Calculated properties

SCAN gives MnPS$_3$ [C2/m] a spin magnetic moment μ$_S$ on the manganese atom of 4.34 μ_B. As measured, MnPS3 (C2/m) has an ordered moment of 4.43 μB (monoclinic layered, antiferromagnetic, for Mn, neutron powder diffraction). revPBE+D3 predicts that rock-salt EuS [Fm-3m] has a spin magnetic moment μ$_S$ on the europium atom of 6.69 μ_B. rVV10 predicts that HfMo2 [Fd-3m] has a volume per atom of 18 Å3/atom. Measurements on HfMo2 (Fd-3m) find a volume of 17.90 Å³/atom (diffraction). PBE+U predicts that monoclinic WO$_3$ [P2$_1$/c] has an enthalpy of formation of -2.2 eV atom⁻¹. Experiment gives WO3 (P21/c) a formation enthalpy of -842.9 kJ/mol, or -2.184 eV/atom. revTPSS predicts that wurtzite ZnO [P6$_3$mc] has a calculated VBM–CBM gap of 0.6 eV. Measurements on it find a band gap of 3.2 eV (bulk). vdW-DF3-opt2 gives B1 YbAs a volume per atom of 24 Å3/atom. Experimentally, YbAs (Fm-3m) has a volume of 23.12 Å³/atom (diffraction). revPBE+D3 predicts that Ba2YTaO6 [Fm-3m] (remark: of the electrons alone, at long wavelengths) has a refraction index of 2.14 and a birefringence magnitude of 0.000. r2SCAN+D4 predicts that A15 V$_3$Sn has a length of lattice vector a of 5.010 angstrom. When V3Sn (Pm-3n) is measured, a = 4.931 Å (diffraction). r2SCAN+D3 gives HfAu [P4/nmm] a volume per atom of 19 Å3/atom. HSEsol predicts that IrSi$_3$ [P6$_3$mc] has a magnetization M of 0.0 μB per atom. HSE06+D3 predicts that chalcopyrite AgFeSe$_2$ [I$\bar{4}$2d] has a volume per atom of 23 Å3/atom. BLYP gives CsCeCdSe3 [Cmcm] a volume per atom of 38 Å3/atom. Experiment gives it a volume of 32.91 Å³/atom (153 K, diffraction). r2SCAN with independent particles and r2SCAN's gap, at long wavelengths predicts that β-PbF$_2$ (on the r2SCAN structure) has a refraction index of 1.86 and a birefringence magnitude of 0.000. In experiments on it, the refractive index is 1.7415 (cubic, single crystal, at 1000 nm). r2SCAN0 gives orthorhombic Ba2SiO4 [Pnma] a volume per atom of 16 Å3/atom. As measured, it has a volume of 15.84 Å³/atom (diffraction). HSE06 hybrid DFT gives vacancy-ordered double perovskite Rb$_2$SnBr$_6$ a volume per atom of 36 Å3/atom. LAK gives brownmillerite Ca$_2$Fe$_2$O$_5$ an elastic tensor component C$_{33}$ of 226 GPa, an elastic tensor component C$_{44}$ of 69.7 GPa and an elastic tensor component C$_{66}$ of 65.4 GPa. B3LYP predicts that mixed-valence perovskite CsAuI$_3$ has an enthalpy of formation of -0.8 eV atom⁻¹. SCAN gives AuI [P4$_2$/ncm] a volume per atom of 33 Å3/atom. In experiments on AuI (P42/ncm), the volume is 32.48 Å³/atom (diffraction). PET-OMat (a learned potential that was trained on PBE), at its own relaxed structure and not DFT's predicts that CrB-type YSi [Cmcm] has an enthalpy of formation of -0.9 eV atom⁻¹. In experiments on it, the formation enthalpy is -135 kJ/mol, or -0.698 eV/atom (298 K). PBE+D3 predicts that Cs$_2$MgGe$_3$Se$_8$ [P2$_1$2$_1$2$_1$] has an enthalpy of formation of -0.7 eV atom⁻¹. PBE+D3 predicts that cubic TiC has a bulk elastic modulus of 266 GPa. Measurements on it find a bulk modulus of 240 GPa. revPBE+D3 gives Cu2SnS3 [Cc] a volume per atom of 19 Å3/atom. When it is measured, the volume is 20.06 Å³/atom (293 K, diffraction). LAK gives TlHgCl3 [Pnma] a calculated smallest direct gap of 3.13 eV. In experiments on TlHgCl3 (Pnma), the band gap is 2.74 eV (single crystal, 292 K, optical absorption edge). G0W0@PBE predicts that chalcopyrite ZnGeP$_2$ [I$\bar{4}$2d] (on the r2SCAN structure) has a calculated VBM–CBM gap of 1.9 eV. Experiment gives it a band gap of 2.2 eV (chalcopyrite, 298 K).